Computed values

Formula & Symmetry & Case & Functional & Result & experiment \\
\hline
β-NaS & - & +1% (0001) biaxial strain & PBE & energy relative to the unstrained structure 1.010 meV atom⁻¹; average in-plane stress (tensile positive) 0.702 GPa & - \\
2H-CuAlO$_2$ & - & - & PBEsol & minimum optical phonon frequency ω$_{min}$ at the Γ point (imaginary modes negative) 72.56 1/cm; ⟨ε$_∞$⟩ 5.652 & CuAlO2 (R-3m): electronic permittivity 3.6 (single crystal, along c, refractive index from interference fringes) \\
IrNiSi$_2$ & No. 31 & +1.5% (001) biaxial strain & PBEsol & near-Fermi-level density of states (DOS, window half-width ≈ 0.2 eV) 0.178 states/eV per atom; energy relative to the unstrained structure 6.216 meV atom⁻¹; average in-plane stress (tensile positive) 5.015 GPa & - \\
W2S3Te & P3m1 & -2.4% uniaxial strain along [1-100] & HSE06 & calculated lowest direct band-gap energy E$_{dir}$ 1.749 eV & - \\
AuCu$_3$O$_8$ & No. 38 & external pressure of 2 GPa & PBE+D3(BJ) & volume per atom 11 Å³ per atom & - \\
Sc$_9$W$_4$Co & No. 194 & - & PBE & volume per atom 20 Å³ per atom & - \\
Ga$_3$Al$_2$BN$_6$ & No. 8 & - & PBEsol & volume per atom 10 Å³ per atom & - \\
ordered Mg$_{0.4}$Cd$_{0.6}$Te & No. 44 & - & PBEsol & calculated E$_g$ 1.3 eV & Mg0.4Cd0.6Te (alloy, F-43m): band gap 2.35 eV (film, 5 K) \\